First-principles data

Within vdW-DF, CuAu-type NiPt is found to have a magnetic moment of 0.53 μ_B/atom. When Ni0.5Pt0.5 (alloy, Fm-3m) is measured, the saturation moment per atom is 0.22 μB (average moment per atom).
Within SevenNet-l3i5 (machine-learned potential), VCr2N3 (R32) is found to have a VRH shear modulus G of 182.5 GPa, a Hill-averaged Young's modulus of 469.9 GPa, an elastic stiffness c11 of 567.7 GPa, an elastic stiffness c12 of 285.8 GPa, an elastic stiffness c13 of 181.7 GPa and an elastic stiffness c33 of 906.6 GPa.
K2TaCl6 (Fm-3m) (+3% uniaxial strain along [110], other dimensions held) was studied in GGA-PBEsol, where its DOS within ~0.2 eV of E_F equals 0.806 states/eV per atom, its ΔE vs. the undeformed cell equals 0.785 meV per atom and its uniaxial stress (tension positive) equals 0.732 GPa.
Within GGA-PBE, Mo3Ru5 (Pmm2) (+3% (001) biaxial strain) is found to have a cell volume per atom of 15.0 Å^3/atom.
Within GGA-PBE, IrNi3 (R-3m) is found to have a DOS within ~0.2 eV of E_F of 1.783 states/eV per atom, a mean Fermi speed of 2.312 10⁵ m/s, a spin polarization near the Fermi level of -41.69 % and a maximum spin magnetic moment on a single atom of 0.671 μB.
C15 CaNi2 (Fd-3m) was studied in GGA-PBE, where its ρ equals 5.600 g/cm^3, its ⟨d_NN⟩ equals 2.693 Å, its cell parameter a equals 7.202 Å and its mean bond length between the Ni site and its 6 nearest neighbours equals 2.546 Å. Experiment gives it a = 7.239 Å (MgCu2 type, X-ray diffraction).
VSi (Cmmm) was studied in GGA-PBEsol, where its ρ equals 5.159 g/cm^3, its ⟨d_NN⟩ equals 2.468 Å, its cell parameter a equals 3.231 Å, its unit-cell parameter b equals 4.221 Å, its c lattice constant equals 3.730 Å and its mean bond length between the V site and its 12 nearest neighbours equals 2.647 Å.
Within GGA-PBEsol, Au4OS (P-43m) (remark: doubtful) is found to have a cell volume per atom of 20.1 Å^3/atom.
ordered Ta0.5Nb0.5O2 (Pmmm) (under uniaxial strain of +1.2% in the [010] direction) was studied in r²SCAN, where its DOS within ~0.4 eV of E_F equals 0.360 states/eV per atom and its uniaxial stress (tension positive) equals 5.774 GPa.
Within GGA-PBEsol, TiPt3Si3Ge (Pm) is found to have a shortest bond length from Ti to its first coordination sphere of 2.517 Å and a maximum first-shell bond length around titanium of 2.960 Å.
low quartz (silica) was studied in non-SCC DFTB (tight binding), where its energy relative to the P41212 phase equals -1.77 meV per atom.
Within MACE-MPA-0 (machine-learned potential), Ta2IrCo5 (Amm2) ((010) in-plane biaxial strain of -3.6%, no out-of-plane cell relaxation) is found to have a ΔE vs. the undeformed cell of 65.50 meV per atom and a ⟨σ_∥⟩ (tension positive) of -25.30 GPa.